DFT results

Formula & Space group & Case & Method & Remark & Result & experiment \\
\hline
Be₂Ge₂PBi₃ & C2, no. 5 & - & DFT-PBEsol & - & density of states N(E) averaged over approximately EF ± 0.4 eV 0.109 states/eV per atom; highest Gamma-point phonon wavenumber of the calculated cell 586.0 cm-1 & - \\
LaHf₂Ni & P4/mmm, no. 123 & - & DFT-r2SCAN & - & min. optical phonon freq. at Γ (imag. as negative) 42.11 cm-1 & - \\
Sc₂InAlN₄ & R-3m, no. 166 & - & DFT-PBEsol & - & single-crystal elastic constant C13 102.9 GPa; single-crystal elastic constant C33 422.8 GPa; single-crystal elastic constant C44 107.1 GPa; Hill-averaged Poisson ratio 0.257; polycrystalline longitudinal sound velocity 8.280 km s⁻¹; polycrystalline shear wave velocity 4.736 km s⁻¹ & - \\
CsKS & F-43m & - & DFT-PBEsol & - & static dielectric constant ε0 7 & - \\
Na₂CdSnS₄ & I-4, no. 82 & - & HISS & - & calculated band gap 3.5 eV & - \\
MnGaAl₂ & I4/mmm, no. 139 & - & HISS & doubtful & cell volume per atom 16 Å³ per atom & - \\
Rb₂TeO₃ & P321, no. 150 & biaxially strained by -0.75% in the (0001) plane & DFT-PBEsol & - & min. optical phonon freq. at Γ (imag. as negative) 58.39 cm-1 & - \\
Y₂CuGa & Fm-3m, no. 225 & - & DFT (LDA) & - & ΔHf -0.4 eV/atom & - \\
TiIrAl₅ & P4/mmm, no. 123 & - & SCAN & - & cell volume per atom 16 Å³ per atom & - \\
GdSbO₄ & P2/c, no. 13 & - & DFT-PBEsol & - & calculated band gap 2.2 eV & - \\
ordered Sn₀.₆Ge₀.₄Se₂ & P-3m1, no. 164 & - & r2SCAN+rVV10 & doubtful: it relaxed to a cell whose proportions differ from the given one's by over 8% & cell volume per atom 25 Å³ per atom & - \\
CoSn2 & Fm-3m & - & DFT-HSE06 & - & cell volume per atom 19 Å³ per atom & CoSn2 (I4/mcm): volume = 18.42 Å³/atom (diffraction) \\